DFT results

crystal  symmetry  case  theory  remark  result  experimental value
Mg₃Al₂Si₃N₈  Pm  -  r2SCAN  doubtful  reciprocal of the direction-averaged inverse hole effective mass 1.422 m_e  -
iron monosilicide  -  slab model of the (101̄0) surface, thickness ≈ 7 Å  vdW-DF-cx  -  magnetic moment per atom 0.3 Bohr magnetons per atom  -
GeSb2SeTe3  R3m  As substituting for Te (next to 3 Sb), 1 in 12  rev-vdW-DF2  -  a 4.179 Å; c lattice constant 40.60 Å; mean distance between the dopant and its 3 nearest neighbours 2.771 Å; volume change per atom -2.154 %  -
bismuth selenochloride  Pnma  (010)-oriented surface, 8.3 Å thick film  MS2  -  calculated bandgap energy 2.3 eV  -
4H-gallium selenide  -  nanosheet, layer count 3  r2SCAN+D3(BJ)  -  CBM depth below vacuum 3.8 eV  GaSe (phase not stated): electron affinity 3.35 eV
Al₄Ga₂As₃I₃  Cm  -  PET-OMat-S (machine-learned potential)  doubtful: it includes the strain energy of another functional's geometry  ΔH_mix relative to Ga₂AsI (Cm) and Al₂AsI (Cm) 11.08 meV atom⁻¹  -
WMoS₂Se₂  P6̄m2  neutral Se-on-S antisite defect, cell size N_atoms = 24  HSE06  -  calculated maximum gap around the Fermi energy 1.141 eV; calculated energy of the lowest unoccupied state relative to the highest occupied state 1.141 eV  WMoS2Se2 (alloy, P63/mmc): optical gap 1.74 eV (nanostructure, UV-Vis absorbance)
HfZrSe₄  C2/m  nanosheet, 1L nanosheet  LDA  -  ionization potential (IP) 5.7 eV  -
InAlAsSb  P3m1  (112̄0)-oriented surface, 10.8 Å thick film  PBEsol  -  surface energy γ 0.5 J m-2  -
Ga₄TeSeS₂  Cm  -  HSE06@PBE  -  calculated smallest valence-to-conduction band gap at the same k-point 1.699 eV  -
Ti₂PtNiSi₂  P2₁/m  (010)-oriented surface, 7.4 Å thick film  PBE  -  vacuum work function 4.5 eV  -
TaNbN  P31m  neutral interstitial B, cell size N_atoms = 27  LAK  -  near-Fermi-level density of states (DOS, window half-width ≈ 0.4 eV) 0.410 states/eV per atom  -
TiTaC₂  P4/mmm  (110)-oriented surface, 8.8 Å thick film  optB88-vdW  doubtful: it includes the strain energy of another functional's geometry  surface energy γ 1.8 J m-2  -
In4AsP3  P-43m  -  PBE  -  calculated bandgap energy 0.2 eV  -
Ru₂PtNi₂Al₅  P4/mmm  -  PBEsol  -  frequency of the lowest Γ-point optical mode (negative values denote imaginary frequencies) 68.59 cm-1  -
K₄BePAs  R3m  (112̄0)-oriented surface, 14.2 Å thick film  PBE  -  calculated bandgap energy 0.4 eV  -
Sc₂AlInN₄  Pmm2  -  PBE  -  electron effective mass 0.54 m_e  -
TiSSe  P3m1  nanosheet, 1L nanosheet  PBE+D3(BJ)  -  average nearest-neighbour interatomic distance 2.456 Å; z_max − z_min of the atomic positions 2.996 Å; a 3.426 Å  -
In  I4/mmm  (001) surface, 11.2 Å film  PET-OMat-S (machine-learned potential)  -  surface energy γ 0.4 J m-2  In (I4/mmm): mean surface energy 0.6 J/m²
Ta₂NbSi₆  C222  (001)-oriented surface, 19.7 Å thick film  rev-vdW-DF2  -  calculated bandgap energy 0.0 eV  -
CdAl₂SnO₆  P3̄m1  neutral interstitial Li, vs. pure elements, 30 atoms/cell  r2SCAN  doubtful: it includes the strain energy of another functional's geometry  ΔEf -2.2 eV  -
MoPt2-type VPt2  Immm  (110) surface, 8.9 Å film  PW91+SOC  -  vacuum work function 5.2 eV  -
Nb₂WMo₂  C2/m  (110)-oriented surface, 4.2 Å thick film  PBEsol  -  surface energy γ 3.1 J m-2  -
hafnium disulfide  -  neutral missing Hf atom in a sheet, cell size N_atoms = 36  HSE06  doubtful  total spin moment per cell 4 Bohr magnetons  -
Ga₄AlP₅  R3m  (112̄0)-oriented surface, 5.7 Å thick film  revPBE  doubtful: it includes the strain energy of another functional's geometry  surface energy γ 0.7 J m-2  -
SnSiGeO₆  P1  neutral missing O atom (site 6 of 6), vs. pure elements, 27 atoms/cell  r2SCAN  -  ΔEf 3.8 eV  -
Sn2Pt2S4Te3Se  -  sheet  rev-vdW-DF2  doubtful: it includes the strain energy of another functional's geometry  formation energy from the elements -0.2 eV/atom  -
AlTaO4  P2/c  -  HSE06@PBE  -  calculated bandgap energy 5.5 eV  -
Ti4PdPt3SnSi3  R3m  -  PET-OMAD-S (machine-learned potential)  -  average volume per atom 17 Å^3/atom  -
WMoN  I4₁md  (110)-oriented surface, 6.0 Å thick film  PBEsol  -  calculated bandgap energy 0.0 eV  -
Co₃NiSi₄  R3  neutral missing Ni atom, cell size N_atoms = 32  PBE  -  avg. 1NN radial relaxation around the defect (+ outward, − inward) -0.047 Å; maximum atomic displacement in the host lattice 0.103 Å  -
cubic strontium disilicide  -  (001)-oriented surface, 4.9 Å thick film  PBEsol  -  surface energy γ 0.9 J m-2  -